GaAlBi2 (space group P3m1, #156), +1% (0001) biaxial strain | DFT-PBEsol | calculated energy gap: 0.00 eV
Sn2GeSe6 (space group P-31m, #162), under biaxial strain of +2.4% in the (0001) plane, other dimensions fixed | PBEsol+D3 | calculated energy gap: 0.30 eV
t-hafnia | revTPSS | calculated energy gap: 4.66 eV [experiment: HfO2 (phase not stated): band gap 5.6 eV]
4H-Si (space group P63/mmc) | DFT-PBEsol | calculated energy gap: 0.45 eV [experiment: Si (Fd-3m): band gap 1.1 eV (bulk)]
W2Ni2CS (space group Pmn2_1, #31) | DFT-PBE | calculated energy gap: 0.00 eV
1T'-molybdenum ditelluride, +3% (001) biaxial strain | PBE+D3(BJ) | calculated energy gap: 0.00 eV [experiment: MoTe2 (P21/m): band gap 0.01 eV (film, 1 layer, Arrhenius fit of resistance near charge neutrality)]
Ag5SnPbO6 (space group P312, #149), -0.75% [11-20] uniaxial strain | DFT (r2SCAN) | calculated energy gap: 0.00 eV
TiNF (space group F-43m) | GW (G₀W₀@PBE) | calculated energy gap: 2.63 eV
TiBiFe2O6 (space group R3) | PW91 | calculated energy gap: 0.00 eV
tungsten ditelluride, two-dimensional crystal | DFT (LDA) | calculated energy gap: 1.21 eV
Co4MgGe (space group P-6m2, #187) | DFT-PBE | calculated energy gap: 0.00 eV
BaLaAlO4 (space group I4mm) | DFT (LDA) | calculated energy gap: 2.61 eV
Cs2Cu2TiSe4 (space group P4_2/mcm, #132) | hybrid DFT (HSE06) | calculated energy gap: 2.23 eV
GaAl3O6 (space group R-3, #148), -1% (0001) biaxial strain | DFT-PBEsol | calculated energy gap: 4.85 eV [experiment: GaAl3O6 (alloy, R-3c): band gap 7.88 eV (film, XPS energy-loss onset)]
Na3OI (space group Pm-3m, #221), +2.4% (001) biaxial strain | WC | calculated energy gap: 1.82 eV
CdCl2 (space group R-3m), +3% biaxial strain in the (0001) plane, other dimensions held | HSE06@PBE | calculated energy gap: 4.55 eV [experiment: unstrained CdCl2 (R-3m): band gap 6.4 eV (single crystal, near-normal-incidence reflectance)]
WSSe (space group P-3m1, #164), +1% (0001) biaxial strain | PBE+D3(BJ) | calculated energy gap: 0.20 eV [experiment: WSSe (P3m1): optical gap 1.9 eV (film, 1 layer, 0 K, photoluminescence)]
C (space group R-3) | GW (G₀W₀@PBE) | calculated energy gap: 4.67 eV [experiment: C (diamond, Fd-3m): band gap 5.33 eV (298 K)]
Sc3InGaN5 (space group I4mm, #107) | PBE0 | calculated energy gap: 2.23 eV
half-Heusler LiMgP (space group F-43m) | GW (G₀W₀@PBEsol) | calculated energy gap: 2.36 eV [experiment: band gap 2.3 eV (cubic MgAgAs type (C1b, half-Heusler), powder, 300 K, UV-Vis diffuse reflectance)]
Ba2TiSnO6 (space group Amm2), +1.6% uniaxial strain along [001] | HSEsol | calculated energy gap: 3.67 eV
In3Ga2As5 (space group R3m), -0.8% biaxial strain in the (11-20) plane | DFT (r2SCAN) (remark: doubtful: the gap is so narrow that the bands may be crossed or inverted) | calculated energy gap: 0.09 eV
matlockite-type SrFCl (space group P4/nmm) | PW91 | calculated energy gap: 5.93 eV
Sn2HfSiO8 (space group R3m, #160), fixed Sn2GeSiO8 cell | DFT (r2SCAN) | calculated energy gap: 3.81 eV